{"compound": "MnFe2Ni", "space_group": "Pmmm, #47", "method": "MEAM (force field)", "volume per atom [Å³ per atom]": 12}
{"compound": "Ru (ruthenium metal)", "method": "DFT (PBE)", "volume per atom [Å³ per atom]": 14, "observed": "volume 13.57 Å³/atom (diffraction)"}
{"compound": "HfTiGe2O8", "space_group": "I-4m2, #119", "method": "DFT (PBE)", "volume per atom [Å³ per atom]": 11}
{"compound": "TiSn3S8", "space_group": "R-3m", "method": "PET-OMat-S (machine-learned potential)", "volume per atom [Å³ per atom]": 23}